Calculated properties

crystal; space group; system; theory; remark; result; experimental value
NbRu; P4/nmm; -; MS-B86bl; doubtful; average Fermi velocity 2.924 10⁵ m/s; -
CrCoPt2; P4/mmm; -; MGGAC; doubtful; average Fermi velocity 3.113 10⁵ m/s; -
manganese monotelluride; P63/mmc; biaxially strained by +1% in the (0001) plane; PBEsol; -; "average Fermi velocity 3.074 10⁵ m/s; largest on-site spin moment 3.776 μ_B; total energy per atom referenced to zero strain 0.852 meV per atom; average in-plane stress (tensile positive) 0.719 GPa"; unstrained MnTe (NiAs type, P63/mmc): ordered moment 5 μB (for Mn)
L12 Pt3Ti; Pm-3m; [001] axis strained uniaxially by +1%; TPSS; -; "average Fermi velocity 2.400 10⁵ m/s; total energy per atom referenced to zero strain 0.919 meV per atom; uniaxial stress (tension positive) 2.244 GPa"; -
Nb3Al; P4/mmm; +4.5% shear strain between [110] and [001]; r2SCAN; doubtful; average Fermi velocity 3.515 10⁵ m/s; -
L12 GeMn3; -; biaxially strained by +0.8% in the (111) plane; r2SCAN; -; "average Fermi velocity 2.998 10⁵ m/s; spin polarization near EF -35.79 %; largest on-site spin moment 3.215 μ_B; total energy per atom referenced to zero strain 1.442 meV per atom; average in-plane stress (tensile positive) 2.254 GPa"; unstrained GeMn3 (Pm-3m): ordered moment 0.87 μB (powder, for Mn, saturation magnetisation per Mn)
AgInSTe; R3m; -; HSE06; doubtful; average Fermi velocity 3.287 10⁵ m/s; -
platinum monogermanide; P63/mmc; with the lattice vectors of ZrGe; WC; doubtful; average Fermi velocity 6.075 10⁵ m/s; -